1. V1 Zn1 [No. 67], nonmagnetic calculation: r2SCAN volume 13.6 Å^3/atom
2. Li4 Na1 Rb2 Sb1 Te2 [No. 139]: HSE06+D3 volume 24.7 Å^3/atom
3. K2 O9 Os2 [No. 4]: r2SCAN volume 15.8 Å^3/atom
4. MgHfI3Cl3 [R3]: r2SCAN+rVV10 volume 32.5 Å^3/atom
5. Al1 Ga11 O18 [No. 143]: r2SCAN+rVV10 volume 9.5 Å^3/atom
6. Cu3 Hg2 Pd2 [No. 63]: r2SCAN volume 15.2 Å^3/atom
7. Si2 Ta3 Ti1 [No. 65]: r2SCAN volume 15.9 Å^3/atom
8. Mg5 Pb1 Pd5 Rh1 [No. 119]: r2SCAN volume 16.1 Å^3/atom
9. Sb1 Sr1 Th1 [No. 129]: r2SCAN+rVV10 volume 34.2 Å^3/atom
10. Al3 Cu1 [No. 123]: r2SCAN volume 14.6 Å^3/atom
11. RbKF2 [P63/mmc]: r2SCAN+rVV10 volume 19.9 Å^3/atom
12. Ag3 Cs1 I4 [No. 12]: r2SCAN+rVV10 volume 36.6 Å^3/atom
13. Ni4 P4 Tb3 [No. 71]: r2SCAN volume 15.5 Å^3/atom
14. Ag1 Mo1 O56 Ti15 Y15 [No. 166]: r2SCAN volume 11.8 Å^3/atom
15. Al1 As8 Na9 Ti3 [No. 5]: PBEsol volume 24.4 Å^3/atom
16. K1 N2 O2 Zr3 [No. 166]: r2SCAN volume 13.1 Å^3/atom
17. calcite-type AlBO3 [R-3c]: r2SCANh volume 7.8 Å^3/atom; vs experiment: volume 7.91 Å³/atom (diffraction)
18. Ti2CuHg [P4mm]: r2SCAN volume 16.5 Å^3/atom
19. Br1 F2 In1 [No. 74]: r2SCAN+rVV10 volume 17.9 Å^3/atom
20. La1 Na1 O6 Ti2 [No. 31]: r2SCANh volume 11.4 Å^3/atom
21. Bi2 Ni3 S2 [No. 199]: r2SCAN+rVV10 volume 17.9 Å^3/atom; vs experiment: Bi2 Ni3 S2 (C2/m): volume 18.28 Å³/atom (diffraction)
22. Cu1 Na3 Nb2 O12 Sb2 [No. 148]: r2SCAN volume 12.5 Å^3/atom
23. Cs2TeO3 [P-3], no spin: r2SCAN volume 26.6 Å^3/atom
24. Bi2 Cs4 O5 [No. 11]: r2SCAN+rVV10 volume 26.3 Å^3/atom
25. Al1 Ba2 Na1 O4 [No. 36]: r2SCAN volume 16.8 Å^3/atom
26. Ni5 O12 Ta3 [No. 148]: r2SCAN+U volume 10.7 Å^3/atom
27. O2 Si1 [No. 141]: r2SCAN volume 20.1 Å^3/atom; vs experiment: O2 Si1 (P3221): volume 12.55 Å³/atom (diffraction)
28. Al2 Fe4 Ti1 W1 [No. 141]: r2SCAN volume 12.1 Å^3/atom
29. Ba2 Sb3 Ta1 [No. 62]: r2SCAN volume 37.6 Å^3/atom
30. Bi2 Gd8 O15 [No. 164]: r2SCAN volume 14.4 Å^3/atom
31. InTe [C2/m]: HSE06+D3 volume 33.0 Å^3/atom; vs experiment: InTe (Fm-3m): volume 29.22 Å³/atom (diffraction)
32. Bi1 Pt2 Sn1 [No. 187]: r2SCAN+rVV10 volume 21.3 Å^3/atom